hcp Au (space group P63/mmc, no. 194); PBE; average DOS within approximately ±0.2 eV of the Fermi level: 0.303 states/eV per atom; average Fermi velocity: 12.88 10⁵ m/s; polycrystalline shear modulus in the Voigt-Reuss-Hill approximation: 25.77 GPa; Young's modulus (Voigt–Reuss–Hill average): 72.97 GPa; elastic constant C11: 189.2 GPa; elastic constant C12: 138.4 GPa; vs experiment: Au (Fm-3m): shear modulus 27 GPa, Young's modulus 79 GPa
Sr2HfTiO6 (space group Fm-3m); MACE-MPA-0 (machine-learned potential); atomic volume: 13 Å^3/atom
ZrTi3Se8 (space group P-4m2), -1% biaxial strain in the (100) plane; GFN1-xTB (tight binding); atomic volume: 23 Å^3/atom
Sn2SeS3, sheet, +0.75% biaxial strain in its plane; PBE; frequency of the lowest Γ-point optical mode (negative values denote imaginary frequencies): 65.02 cm⁻¹
intermetallic In2Al5 (space group R-3m, no. 166), +2.4% axial strain in the [11-20] direction; PBE+D3(BJ); average DOS within approximately ±0.2 eV of the Fermi level: 0.452 states/eV per atom
CuAu-type InGaAs2; vdW-DF (remark: doubtful); elastic constant C44: 35.56 GPa; Voigt-Reuss-Hill Poisson ratio ν_VRH: 0.256; theoretical Vickers hardness (Hv, empirical model): 4.101 GPa; longitudinal sound velocity vl (polycrystalline): 4.124 km/s; shear sound speed (polycrystalline): 2.364 km/s; elastic Debye temperature θD: 255.8 K
zinc blende CdS (space group F-43m, no. 216), +0.75% axial strain in the [111] direction; RPBE; atomic volume: 27 Å^3/atom; vs experiment: unstrained CdS (F-43m): volume 24.81 Å³/atom (diffraction)
HgZnSeTe (space group R3m, no. 160), -1% axial strain in the [0001] direction; PBE0; theoretical smallest direct gap: 1.120 eV
TlAlH4 (space group I4/mcm); HSE06; theoretical smallest direct gap: 0.619 eV
indium gallium sulfide (InGaS2) (space group P-6m2, no. 187), +4.5% biaxial strain parallel to (0001); MACE-MPA-0+D3(BJ) (machine-learned potential); frequency of the lowest Γ-point optical mode (negative values denote imaginary frequencies): 25.08 cm⁻¹
Co3PtGeSi3 (space group R3); PET-OMat-S (machine-learned potential) (remark: without LO-TO splitting); ω_max(Γ): 379 cm⁻¹
lithium copper hydride (LiCuH2) (space group P4/mmm, no. 123); optB88-vdW; theoretical energy band gap: 0.0 eV